1. BaPdS2 in Cmcm, orthorhombic, under biaxial strain of -1% in the (001) plane: hybrid DFT (HSE06) calculated energy band gap 1.58 eV
2. θ-tantalum(III) nitride in P-6m2, hexagonal, under biaxial strain of -3.6% in the (10-10) plane: hybrid DFT (HSE06) average volume per atom 10.1 Å^3/atom [measured: unstrained TaN (P-6m2): volume = 10.78 Å³/atom (diffraction)]